Simulation summary

Task: estimate the HSE06 hybrid DFT result for the (10-10) La2Cu3Ga6 surface (P-62m, #189) (13.1 Å thick).
Answer: theoretical electronic band gap 0.00 eV

Q: What does M08-HX give for Se substituting for O in ZnO2 (Pa-3) (1 in 32)?
A: The theoretical widest DOS gap near the Fermi level EF is 7.039 eV and the theoretical ε(lowest unoccupied) − ε(highest occupied) is 7.039 eV.
In experiments on ZnO2 (Pa-3), the band gap is 4.6 eV (nanostructure, optical absorption).

Q: What does HSE06 hybrid DFT give for Cd2Zn3S4Se (I-4m2, #119)?
A: The theoretical electronic band gap is 2.52 eV.

Q: What does PET-OMAD-S (machine-learned potential) give for CdHgZn2S4 (I-4, #82)?
A: The enthalpy of formation is -0.61 eV atom⁻¹.

Task: estimate the DFT (PBEsol) result for a substitutional Sb impurity at the Sn site in Rh7Sn (Fm-3m, #225) (1/4 substitution).
Answer: density of electronic states g(E) within roughly 0.4 eV on either side of the Fermi level 1.093 states/eV per atom

Task: estimate the r2SCAN meta-GGA result for a thin (100)-oriented layer of YNiSiN (thickness ≈ 7 Å, indices referred to the ordered cell, Cu substituted for the outermost Ni) (remark: doubtful).
Answer: magnetic moment per atom 0.08 μB per atom

Q: What does r2SCAN meta-GGA give for the (11-20) surface of Zr3O (P6322) (8.4 Å film)?
A: The density of electronic states g(E) within roughly 0.2 eV on either side of the Fermi level is 1.022 states/eV per atom.

Task: estimate the DFT (PBEsol) result for the (11-20) surface of Na2TiTeO6 (R-3) (10.8 Å film).
Answer: surface energy per unit area 1.05 J/m^2

Q: What does DFT (PBEsol) give for the (110) Sr2Au2Bi surface (Cmmm, #65) (13.5 Å thick)?
A: The surface energy per unit area is 0.87 J/m^2.

Q: What does DFT (PBEsol) give for Rh4CoNi4 (I4/mmm, #139)?
A: The highest spin magnetic moment among all atomic sites is 0.000 Bohr magnetons.

Task: estimate the r2SCAN meta-GGA result for a neutral F interstitial defect in Ga3Al2BAs6 (P3m1, #156) (supercell size: 48 atoms).
Answer: maximum host-atom displacement 0.838 Å

Task: estimate the r2SCAN+rVV10+SOC result for the (100) surface of AuAg2In (I-4m2) (4.2 Å film) (remark: doubtful).
Answer: density of electronic states g(E) within roughly 0.2 eV on either side of the Fermi level 0.300 states/eV per atom

Task: estimate the DFT-LDA result for Cd6Te5Se (I222, #23) (remark: doubtful: it includes the strain energy of another functional's geometry).
Answer: mixing energy relative to CdTe and CdSe in the P3121 structure 5.206 meV atom⁻¹

Task: estimate the r2SCAN meta-GGA result for the (010) Ag2ZnF5 surface (Cmcm, #63) (10.8 Å thick).
Answer: WF 7.38 eV

Q: What does r2SCAN+SOC give for a substitutional Zn impurity at the Al site in Pt5AlSi (P4/mmm, #123) (1/4 substitution) (remark: doubtful)?
A: The energy of substitution is 1.55 eV.

Q: What does SCAN+rVV10 give for the (100) surface of BeZnS2 (Pna21) (15.5 Å film)?
A: The theoretical electronic band gap is 3.63 eV.